Computed values

According to HSE06+D3, ScGaN2 (R3m) has a calculated band gap of 3.4 eV.
At the r2SCAN level, the (201) AcRhSi surface (P213) shows a surface energy of 1.3 J/m2.
At the r2SCAN level, the (151) Al12Pt surface (Cmmm) shows a surface energy of 1.1 J/m2.
According to HSE06, CuKNa2O2 (I4mm) has a calculated least direct gap of 3.79 eV.
At the DFT code (r²SCAN) level, ZnTe, doped with 10^19.95 cm⁻³ As, grown at 1000 °C with anion share 0.15 shows a log10 of the holes per cm³ of 19.95, an acceptor level of 0.0447 eV, a log10 of the compensating charge per cm³ of 15.87 and a supersaturation of -0.339 eV.
According to r²SCAN+rVV10, monoclinic Na3YCl6 (P21/c) has a net moment of 0.0 μB/atom.
At the G0W0 with the Wannier-Mott model (from r²SCAN) level, Ba2BiInO6 (R-3) shows an energy of the lowest direct exciton by G0W0 and the Bethe-Salpeter equation of 1.42 eV.
According to r²SCAN, against HSE06's band edges, yttrium-site magnesium (Mg_Y) in HgO4Y2 (P-3m1) has a defect's acceptor level, above the valence-band top of 1.21 eV and a defect's deepest level, from the nearer band edge of 1.21 eV.
At the VASP (PBE, one k-point) level, a 3 µm silicon layer with tellurium impurities and a doping concentration of 1.2×10^15 cm^-3 shows a last level's depth under the conduction edge of 0.382 eV and a log10 of the dark current of -16.7 A/cm².
At the r2SCAN level, Ce4H7N7 (Cm) shows a net moment of 0.0 μB/atom.
According to r2SCAN, the (100) PbTh surface (Fm-3m) (remark: on (100), nearest to Pb) has a barrier to splitting gaseous H2 in r2SCAN of 0.39 eV, a barrier to splitting adsorbed H2 in r2SCAN of 0.57 eV, a transition-state energy for splitting H2 in r2SCAN of 0.39 eV and an energy of H2's fragments side by side in r2SCAN of 0.32 eV.
At the r2SCAN level, Ba2InPd2 (C2/c) shows a volume of 28 Å³/atom.
At the r2SCAN level, Dy3Ga2Ni6 (Im-3m) shows a density of 9.50 g/cm³, an energy above competing phases of -17 meV/atom and a states at Fermi level of 0.65 per eV per atom.
At the PBE level, CsPbRhSn3 (Fmm2) shows a density of 6.60 g/cm³, an energy above competing phases of 42 meV/atom, a cohesive energy of 3.42 eV/atom and a states at Fermi level of 0.24 per eV per atom.
According to r2SCAN, C14 Laves phase Ag2K has a density of 5.86 g/cm³, an energy above competing phases of 14 meV/atom, a cohesive energy of 2.18 eV/atom and a states at Fermi level of 0.25 per eV per atom.
At the DFT code (rVV10) level, SiGeO4 of TON topology incorporating 9 CF2 bridging units shows a stiffness under even strain of 31.6 GPa, a static permittivity of 4.58 and a density of 2.71 g/cm³.
At the r2SCAN level, the (103) BaGe2Pd2 surface (I4/mmm) shows a work function of 3.2 eV.
According to r2SCAN, rock-salt BrTl (Fm-3m) has a net moment of 0.0 μB/atom.
According to PBE, BaNiS2 (P4/nmm) has a volume of 22 Å³/atom. In the lab, it shows a volume of 21.82 Å³/atom (diffraction).
At the DFT code (r²SCAN, Freysoldt) level, lone Ti in HfO2 at Δμ(O) = −3 eV shows a depth of the first electron of 1.21 eV, an optical depth of the first electron of 2.00 eV and a binding energy of 0.000 eV.
According to PBEsol, K2O6PV (Cc) has a net moment of 0.0 μB/atom.
According to r2SCAN, F6InSc (R-3) has a volume of 15 Å³/atom.
According to r2SCAN, kyanite-type Al2GeO5 has a calculated band gap of 4.8 eV.
At the DFT code (r²SCAN) level, a 4H-SiC crystal grown at 1870 °C (anion share 1) with Al incorporated at 10^19.25 cm⁻³ (remark: in holes, at the solubility limit) shows a log10 of the doping limit per cm³ of 20.34.